First-principles data

Compound	Space group	System	expt.	Functional	Result
Zn6SSe5	R3	-	-	DFT (r2SCAN)	ρ_calc 5.107 g cm⁻³; average nearest-neighbor distance ⟨dNN⟩ 2.404 Å; unit-cell edge length a 6.870 Å; cell parameter along the c axis 19.55 Å; ⟨d⟩ from the Zn site to its 4 NNs 2.435 Å
ZrMo2Si2	I4/mmm	-	-	DFT (PBEsol)	ρ_calc 6.976 g cm⁻³; average nearest-neighbor distance ⟨dNN⟩ 2.500 Å; unit-cell edge length a 3.815 Å; cell parameter along the c axis 11.10 Å; ⟨d⟩ from the Mo site to its 4 NNs 2.514 Å
Pb4SnC3Ge2	P3m1	-	-	DFT (PBEsol)	ρ_calc 8.549 g cm⁻³; average nearest-neighbor distance ⟨dNN⟩ 2.355 Å; unit-cell edge length a 3.568 Å; cell parameter along the c axis 19.89 Å; average distance from the Pb site to the atoms in its nearest-neighbour shell 2.258 Å
CuPH4	Cmmm	-	-	rev-vdW-DF2	ρ_calc 3.328 g cm⁻³; average nearest-neighbor distance ⟨dNN⟩ 1.761 Å; unit-cell edge length a 5.888 Å; length of lattice vector b 5.978 Å; cell parameter along the c axis 2.794 Å; ⟨d⟩ from the P site to its 2 NNs 1.736 Å
LuRu2Si2	I4/mmm	-	a = 4.131, c = 9.411 Å (diffraction)	DFT (PBEsol)	ρ_calc 9.046 g cm⁻³; average nearest-neighbor distance ⟨dNN⟩ 2.504 Å; unit-cell edge length a 4.114 Å; cell parameter along the c axis 9.398 Å; ⟨d⟩ from the Lu site to its 18 NNs 3.176 Å
NiRh2Ru	P3m1	-	-	DFT (PBEsol)	ρ_calc 11.85 g cm⁻³; average nearest-neighbor distance ⟨dNN⟩ 2.548 Å; unit-cell edge length a 2.664 Å; cell parameter along the c axis 8.336 Å; ⟨d⟩ from the Rh site to its 12 NNs 2.649 Å
PbSi7C8	P3m1	-	-	DFT (PBE)	ρ_calc 4.557 g cm⁻³; average nearest-neighbor distance ⟨dNN⟩ 1.909 Å; unit-cell edge length a 3.167 Å; cell parameter along the c axis 20.96 Å; ⟨d⟩ from the Pb site to its 4 NNs 2.178 Å
SnMgO2	Pm	-	-	rev-vdW-DF2	ρ_calc 4.709 g cm⁻³; average nearest-neighbor distance ⟨dNN⟩ 2.020 Å; unit-cell edge length a 3.541 Å; length of lattice vector b 3.410 Å; cell parameter along the c axis 5.267 Å; angle between the a and c axes of the conventional cell 104.0 degrees
V2S3Te	P3m1	-	-	PBE+D3(BJ)	ρ_calc 4.973 g cm⁻³; average nearest-neighbor distance ⟨dNN⟩ 2.400 Å; unit-cell edge length a 3.228 Å; cell parameter along the c axis 12.05 Å; ⟨d⟩ from the V site to its 6 NNs 2.433 Å
Nb3Hf	P4/mmm	-	-	DFT (PBE)	ρ_calc 9.884 g cm⁻³; average nearest-neighbor distance ⟨dNN⟩ 2.881 Å; unit-cell edge length a 3.339 Å; cell parameter along the c axis 6.890 Å; ⟨d⟩ from the Nb site to its 12 NNs 3.033 Å
Pb2CdCl6	I4/mmm	-	-	DFT (PBE)	ρ_calc 4.828 g cm⁻³; average nearest-neighbor distance ⟨dNN⟩ 2.753 Å; unit-cell edge length a 5.447 Å; cell parameter along the c axis 17.14 Å; ⟨d⟩ from the Cd site to its 6 NNs 2.672 Å
CrSc2N2O2	P-6m2	-	-	DFT (PBEsol)	ρ_calc 4.397 g cm⁻³; average nearest-neighbor distance ⟨dNN⟩ 2.018 Å; unit-cell edge length a 3.113 Å; cell parameter along the c axis 9.089 Å; ⟨d⟩ from the Cr site to its 3 NNs 1.797 Å
GeAl2HfO6	P4/mmm	-	-	DFT (PBE)	ρ_calc 6.704 g cm⁻³; average nearest-neighbor distance ⟨dNN⟩ 1.980 Å; unit-cell edge length a 3.656 Å; cell parameter along the c axis 7.432 Å; ⟨d⟩ from the Ge site to its 12 NNs 2.718 Å
ScYBN3	P3m1	-	-	DFT (PBE)	ρ_calc 4.904 g cm⁻³; average nearest-neighbor distance ⟨dNN⟩ 2.150 Å; unit-cell edge length a 3.151 Å; cell parameter along the c axis 7.352 Å; ⟨d⟩ from the B site to its 6 NNs 2.046 Å
mercurous chloride (HgCl)	I41/amd	-	HgCl (calomel, I4/mmm): density 7.16 g/cm³	DFT (PBEsol)	ρ_calc 7.863 g cm⁻³; average nearest-neighbor distance ⟨dNN⟩ 2.658 Å; unit-cell edge length a 6.427 Å; ⟨d⟩ from the Hg site to its 2 NNs 2.658 Å
Ca3GeP	Pm-3m	-	-	DFT (PBE)	ρ_calc 2.375 g cm⁻³; average nearest-neighbor distance ⟨dNN⟩ 2.918 Å; unit-cell edge length a 5.389 Å; ⟨d⟩ from the P site to its 6 NNs 2.694 Å
InBPAs	P2221	-	-	DFT (PBEsol)	ρ_calc 5.128 g cm⁻³; average nearest-neighbor distance ⟨dNN⟩ 2.200 Å
manganese gallate (MnGa2O4)	Fd-3m	uniaxial strain ε = +3% along [110]	-	DFT (PBEsol)	ρ_calc 5.668 g cm⁻³; average nearest-neighbor distance ⟨dNN⟩ 1.996 Å; minimum first-shell coordination distance d_min of Mn 2.019 Å; maximum first-shell bond length around manganese 2.029 Å; average transverse strain -1.013 %
Zn2BaB2	I4/mmm	-	-	DFT (PBE)	ρ_calc 5.543 g cm⁻³; average nearest-neighbor distance ⟨dNN⟩ 2.430 Å; unit-cell edge length a 3.885 Å; cell parameter along the c axis 11.50 Å; ⟨d⟩ from the Zn site to its 4 NNs 2.214 Å
In4Ag	C2/m	-	-	DFT (PBEsol)	ρ_calc 8.068 g cm⁻³; average nearest-neighbor distance ⟨dNN⟩ 3.057 Å; unit-cell edge length a 5.586 Å; length of lattice vector b 3.262 Å; cell parameter along the c axis 12.84 Å; angle between the a and c axes of the conventional cell 93.92 degrees
Tl4SnS4	P-43m	-	Tl4SnS4 (monoclinic): density 6.89 g/cm³	DFT (PBEsol)	ρ_calc 6.880 g cm⁻³; average nearest-neighbor distance ⟨dNN⟩ 2.747 Å; unit-cell edge length a 6.357 Å; ⟨d⟩ from the Tl site to its 7 NNs 3.246 Å
Co3Cu3Al2	R-3m	-	-	DFT (PBE)	ρ_calc 7.332 g cm⁻³; average nearest-neighbor distance ⟨dNN⟩ 2.453 Å; unit-cell edge length a 4.051 Å; cell parameter along the c axis 20.14 Å; ⟨d⟩ from the Co site to its 8 NNs 2.480 Å
Heusler Co2FeSi	-	-0.5% equibiaxial strain in (001)	-	DFT (PBEsol)	ρ_calc 7.791 g cm⁻³; average nearest-neighbor distance ⟨dNN⟩ 2.408 Å; minimum first-shell coordination distance d_min of Si 2.408 Å; maximum first-shell bond length around silicon 2.408 Å; ε⊥ (normal to the (001) plane) 0.789 %
hcp tantalum	-	-	Ta (bcc, Im-3m): density 16.65 g/cm³	DFT (PBE)	ρ_calc 16.07 g cm⁻³; average nearest-neighbor distance ⟨dNN⟩ 2.901 Å; unit-cell edge length a 2.901 Å; cell parameter along the c axis 5.131 Å; ⟨d⟩ from the Ta site to its 12 NNs 2.982 Å